Computed values

## WTa3 (space group P4/mmm)
DFT (PBEsol) results
D_calc: 17.67 g/cm^3
mean NN distance: 2.794 angstrom
cell length a: 3.231 angstrom
unit-cell edge length c: 6.540 angstrom
average nearest-neighbor distance at the 8-coordinate Ta site: 2.820 angstrom

## epsilon-titanium dihydride
DFT (PBEsol) results
DOS within ~0.4 eV of E_F: 0.388 states/eV per atom

## stishovite (silicon dioxide), external pressure of 8 GPa
non-SCC DFTB (tight binding) results
volume: 7 Å3/atom
measured: SiO2 (P42/mnm) at ambient pressure: volume = 7.77 Å³/atom (diffraction)

## MoVC (space group P3m1, no. 156)
r2SCAN meta-GGA results
lowest zone-center optical phonon frequency (negative if imaginary): 217.6 1/cm
phonon-limited basal-plane resistivity at 300 K: 14.06 μΩ·cm
ρ_ph(300 K) along c: 10.35 μΩ·cm
electron-phonon coupling strength λ: 0.341
300 K electron mean free path: 7.845 nm

## Hf2ZrC3 (space group P-3m1, no. 164)
r2SCAN meta-GGA results
calculated band gap E_g: 0.0 eV

## zinc-blende ZnS
DFT (PBE) results
volume: 20 Å3/atom
measured: volume = 19.78 Å³/atom (diffraction)

## BeTe (space group F-43m)
PET-OMAD-S (machine-learned potential) results
volume: 22 Å3/atom

## silver subfluoride (Ag2F)
PET-OMAD-S (machine-learned potential) results
remark: without LO-TO splitting
top zone-centre optical mode: 263 1/cm